Computed values

According to PET-OMat-S (machine-learned potential), FeSi in #216 has an energy per atom referenced to the P213 structure of 1224 meV atom⁻¹.

According to PBEsol+U, TaVO₅ in #10 (remark: doubtful: the gap is so narrow that the bands may be inverted) has an orientationally averaged effective hole mass (harmonic average) of 1.697 m0.

At the PET-MAD-S 1.6 (machine-learned potential) level, Au₂PbGeSe₄ in #82 shows a lowest ω_opt(Γ) (< 0 if imaginary) of -39.06 cm-1.

At the PBE+D3 level, B₃PAsSb in #156 shows an average volume per atom of 14.5 Å3/atom.

According to DFT-PBE, ZrMo5N6 in C2/m has an average DOS within approximately ±0.4 eV of the Fermi level of 0.458 states/eV per atom.

In experiments on unstrained InN (P63mc), the density is 6.81 g/cm³ (298 K). At the DFT-PBE level, rock salt InN (+0.75% biaxial strain in the (001) plane) shows a calculated density of 8.131 g/cm^3, a ⟨dNN⟩ of 2.339 angstrom, a d_min(N–first shell) of 2.339 angstrom, a longest N bond length in the first coordination shell of 2.372 angstrom and an out-of-plane strain normal to (001) of -0.661 %.

According to HSEsol, a nanosheet of WMoS₄ (+1.5% biaxial strain in its plane) has a calculated band gap of 2.14 eV.

In experiments on BaTiO3 (Amm2), the volume is 12.87 Å³/atom (diffraction). According to rigid-ion Morse (force field), BaTiO₃ in #38 (remark: doubtful) has an average volume per atom of 12.8 Å3/atom.

In the lab, CoFe (Pm-3m) shows an ordered moment of 2.9 μB (for Fe). According to DFT-PBE, CoFe in #227 has a spin polarization near EF of -6.03 % and a max. atomic spin moment ms of 2.086 μ_B.

At the DFT-r2SCAN level, AlTiGeN in #187 (remark: doubtful: the k-mesh, or the interpolation on it, may be too coarse) shows an average DOS within approximately ±0.2 eV of the Fermi level of 0.318 states/eV per atom.

According to DFT-PBEsol, LiRuN in #186 (+1.6% biaxial strain in the (0001) plane) has a lattice parameter along the a axis of 3.212 angstrom, a unit cell dimension c of 8.437 angstrom, a calculated density of 5.374 g/cm^3, a ⟨dNN⟩ of 2.076 angstrom, a d_min(Li–first shell) of 2.421 angstrom and a longest Li bond length in the first coordination shell of 2.421 angstrom.

According to r2SCAN+rVV10, TaPtSe₄ in #10 has an average volume per atom of 22.8 Å3/atom.

At the DFT-r2SCAN level, SrCaCd₄Bi₄ in #10 (remark: doubtful: the average over energy may be far from the value at the Fermi level itself, and can even change the other way) shows an average DOS within approximately ±0.2 eV of the Fermi level of 0.039 states/eV per atom.

According to DFT-HSE06, Bi₂Sb₂S₃Te₃ in #160 (+2% biaxial strain in the (001) plane) (remark: doubtful: the step to a band edge, which was taken from another method's bands, may not hold here) has a calculated band gap of 0.48 eV.

According to revPBE, a nanosheet of Nb₂SnMoS₈ has a calculated band gap of 0.00 eV.

According to optB88-vdW, Zr₅S₇Se₃ in #156 (remark: doubtful: the gap is so narrow that the bands may be crossed or inverted) has a calculated Eg (direct) of 0.776 eV.